Relaxed structures from a DFT study of InP (F-43m) with Sb on 6.25% of the P sites (1.2×10²¹ cm⁻³); periodic array of neutral dopants, at the undoped r2SCAN+rVV10 lattice

They can include metastable forms, forms that only their symmetry keeps from distorting, and reference structures, such as a clean host or a free molecule. Many lattices were held, and may come from another functional.

A doped cell (In16SbP15), relaxed in r2SCAN on the undoped crystal's lattice:
{"group": "I-43m", "cell": {"a": 11.771}, "sites": [["In", "8c", 0.1343, 0.1343, 0.8657], ["In", "24g", 0.1234, 0.1234, 0.3747], ["P", "6b", 0, 0, 0.5], ["P", "24g", 0, 0.2529, 0.7471], ["Sb", "2a", 0, 0, 0]]}
